{"formula": "Pt3 S2", "sg": "R-3m", "xc": "vdW-DF-cx", "volume per atom [Å³ per atom]": 20.4}
{"formula": "Be1 O4 Y2", "sg": "Pnma", "xc": "r2SCAN meta-GGA", "ε_inf": 3.52, "lowest optical phonon frequency ω_opt(Γ) [1/cm]": 75, "highest zone-centre phonon wavenumber with the longitudinal-optical (LO) correction [1/cm]": 1091, "mean wavenumber of the polar vibrational modes [1/cm]": 215}
{"formula": "B1 Cu1 S2", "sg": "Pca2_1", "xc": "HSE06 hybrid DFT", "computed band gap E_g [eV]": 3.10, "measured": "B1 Cu1 S2 (I-42d): band gap = 3.61 eV (powder, UV-Vis diffuse reflectance)"}
{"formula": "Cs2 Ge3 Hf3 O16 Rb1 Sb1", "sg": "Cc", "xc": "r2SCANh", "mass density [g/cm^3]": 4.53, "E_hull (compound itself excluded from the hull) [meV atom⁻¹]": 22}
{"formula": "Fe7 Sn1", "sg": "Im-3m", "xc": "r2SCAN meta-GGA", "shear modulus [GPa]": 68, "tensile modulus [GPa]": 178}
{"formula": "Li7Cu3AlGe4", "sg": "P-43m", "xc": "r2SCAN+rVV10", "transparency bandwidth above the lowest plasmon energy [eV]": 0.00, "hyperbolic bandwidth [eV]": 0.00, "CIELAB chroma": 26, "L* value": 51, "redness (a*)": 18, "yellowness (b*)": -19}
{"formula": "As7 Li1 Mg2 Si4", "sg": "P2_1", "xc": "DFT-LDA", "mass density [g/cm^3]": 3.75}
{"formula": "Mg1 Ni1 O3", "sg": "R-3", "xc": "r2SCAN+U+rVV10", "mass density [g/cm^3]": 4.72, "E_hull (compound itself excluded from the hull) [meV atom⁻¹]": 78}
{"formula": "BaAg9", "sg": "Cmmm", "xc": "r2SCAN, for the best-conducting or the mean polarisation", "remark": "above a zero of ε1 at 3.50 eV that is too damped to count", "lowest plasmon energy for the electric field along the most conductive direction or averaged over directions [eV]": 7.28}
{"formula": "BaSe2", "sg": "P3121", "xc": "r2SCAN+rVV10", "mass density [g/cm^3]": 4.86, "E_hull (compound itself excluded from the hull) [meV atom⁻¹]": 64, "atomization energy per atom [eV atom⁻¹]": 4.12, "measured": "BaSe2 (ThC2 type, C2/c): density = 4.94 g/cm³ (X-ray diffraction)"}
{"formula": "B2 Pt4 Zn1", "sg": "P-3m1", "xc": "r2SCAN meta-GGA", "net spin moment [μB/atom]": 0.00}
{"formula": "Al1 Ba2 Rb1 Te4", "sg": "Pnma", "xc": "r2SCAN+rVV10", "shear modulus [GPa]": 11, "tensile modulus [GPa]": 28}
{"formula": "S10 Se5 Si4 Sn8 Te1", "sg": "P1", "xc": "HSE06, on the structure from r2SCAN+rVV10, of the electrons alone, at long wavelengths", "birefringence at the HSE06 level": 0.174, "refractive index from the HSE06 hybrid functional": 2.822}
{"formula": "Ca1 N5 O1 Ta3", "sg": "P1", "case": "(112)-oriented surface", "xc": "r2SCAN meta-GGA", "surface formation energy [J/m2]": 1.40}
{"formula": "Al2 Ge1 O6 Sr1", "sg": "C2/m", "xc": "r2SCAN meta-GGA", "net spin moment [μB/atom]": 0.00}
{"formula": "beta-gallium(II) sulfide", "sg": "P6_3/mmc", "xc": "full matrix elements in PBEsol, on HSE06's bands", "μ_n computed using full matrix elements [cm²/Vs]": 39}